First-principles data

Ba2Li2HfS5 (space group C2/m) | HSE06 | computed smallest direct gap: 2.407 eV
VZrCN (space group P4mm) | optB88-vdW | volume: 11.0 Å³/atom
In3S4 (space group Cmmm) | PBEsol | lowest optical phonon at the zone centre (negative if imaginary): 52.40 cm⁻¹
C8H8BrNO2 (space group P21) | r2SCAN+D3(BJ) | volume: 10.3 Å³/atom; vs experimental value: volume 10.97 Å³/atom (296 K, diffraction)